r2SCAN meta-GGA run on SrAl2O4 (strontium monoaluminate) (C2) finished: static relative permittivity = 10.7
r2SCAN+D3(BJ) run on AgLa2C3O9F (P-6m2) finished: static relative permittivity = 10.5
GAM run on BaInO6I (P312) finished: static relative permittivity = 9.8
r2SCAN meta-GGA run on M'-LuTaO4 (P2/c), +2.4% biaxial strain in the (100) plane finished: static relative permittivity = 24.2 [expt.: unstrained LuTaO4 (M'-type fergusonite, P2/a, P2/c): static permittivity 16.2 (ceramic, 300 K, infrared reflectivity fit)]
r2SCAN meta-GGA run on Rb2SCl6 (Fm-3m), +0.5% uniaxial strain along [111] finished: static relative permittivity = 7.9
r2SCAN meta-GGA run on intermetallic LiTaIrAl (F-43m) finished: static relative permittivity = 31.0
DFT (PBEsol) run on Cs2TiCl6 (cesium titanium(IV) chloride) (P-3m1) finished: static relative permittivity = 8.5
r2SCAN meta-GGA run on Ba2LaSbO6 (Fm-3m), on the lattice of Ba2YSbO6 finished: static relative permittivity = 23.6 [expt.: unstrained Ba2LaSbO6 (R-3): static permittivity 15.8 (polycrystal, resonant modes of a filled microwave cavity)]
r2SCAN meta-GGA run on Y2CN2O2 (P-3m1), +2.25% shear strain between [11-20] and [1-100] finished: static relative permittivity = 11.0
r2SCAN meta-GGA run on BaCaPt2O6 (Amm2) finished: static relative permittivity = 14.0
GAM run on ordered BeCd0.5Zn0.5Se2 (P3m1) (remark: doubtful) finished: static relative permittivity = 10.3
DFT (PBEsol) run on PbB2SnO6 (R-3), +3% uniaxial strain along [0001], other dimensions held finished: static relative permittivity = 16.9
r2SCAN meta-GGA run on K3VO4 (tripotassium vanadate) (I-42m) finished: static relative permittivity = 5.9
DFT (PBEsol) run on cesium gold arsenide Cs2AuAs (Cmcm) (remark: doubtful) finished: static relative permittivity = 14.2
DFT (PBEsol) run on ScAlPAs (R3m), +1% biaxial strain in the (11-20) plane, other dimensions held finished: static relative permittivity = 13.0
DFT (PBEsol) run on Zn6S2TeSe3 (P1), +0.75% uniaxial strain along [001] (remark: doubtful) finished: static relative permittivity = 10.4
r2SCAN meta-GGA run on GaSiO3 (P-31m), +1.5% shear strain between [0001] and [11-20] finished: static relative permittivity = 7.8
r2SCAN+D3(BJ) run on SiO2 (silicon dioxide) (C222_1), +3% uniaxial strain along [001] finished: static relative permittivity = 3.8 [expt.: unstrained SiO2 (phase not stated): static permittivity 3.9]
DFT (PBEsol) run on SrTiSi2O7 (Cmcm) finished: static relative permittivity = 10.8
r2SCAN meta-GGA run on β-germanium(IV) nitride, at 15 GPa finished: static relative permittivity = 9.5 [expt.: Ge3N4 (phase not stated): static permittivity 6.5 (film)]
r2SCAN meta-GGA run on 2H-YCuO2 (P6_3/mmc), +3.6% shear strain between [11-20] and [1-100] finished: static relative permittivity = 10.4
DFT (PBEsol) run on Sr2Sb2O2S3 (C2/m), -2.4% biaxial strain in the (001) plane (remark: doubtful) finished: static relative permittivity = 62.7
r2SCAN meta-GGA run on strontium hafnium oxide Sr2Hf3O8 (C2/m), at 4.5 GPa finished: static relative permittivity = 13.1
r2SCAN meta-GGA run on ordered Sr0.75Ca0.25S (Pm-3m) finished: static relative permittivity = 11.9
r2SCAN meta-GGA run on K2CdSiTe4 (I-42m), +2.4% shear strain between [110] and [001] finished: static relative permittivity = 9.6
r2SCAN meta-GGA run on Sc2AlF9 (P-3m1), -1.6% biaxial strain in the (0001) plane finished: static relative permittivity = 6.4
r2SCAN+D3(BJ)-ATM run on lanthanum zirconium bismuth oxide LaZrBiO6 (P312) finished: static relative permittivity = 19.8
DFT (PBEsol) run on lutetium sodium gallium sulfide LuNa2GaS4 (I-4) finished: static relative permittivity = 7.5
DFT (PBEsol) run on HfGeO4 (I41/a), +1.2% biaxial strain in the (001) plane finished: static relative permittivity = 18.2
DFT (PBEsol) run on ordered Cs0.5Rb0.25K0.25F (P2/m) finished: static relative permittivity = 8.8
DFT (PBEsol) run on scandium molybdenum oxide Sc2MoO6 (I-42m) finished: static relative permittivity = 15.7
DFT (PBEsol) run on CaAl2Se4 (I422) finished: static relative permittivity = 13.8